Computed values

Task: estimate the DFT-r2SCAN result for the (010) surface of NbMnP [Pnma] (3.6 Å film).
Answer: work function 4.27 eV

Task: estimate the DFT-PBEsol result for Zn₃S₂Se [#156].
Answer: lattice constant a 3.854 Å and lattice constant c 9.450 Å

Task: estimate the RPBE+D3 result for wurtzite cadmium(II) telluride [#186].
Answer: computed band gap 0.93 eV
Experimentally, CdTe (P63mc) has a band gap of 1.47 eV (film, UV-Vis absorption).

Q: What does HSE06@PBE give for In2Al5AsP6 [Cm]?
A: The computed band gap is 2.21 eV.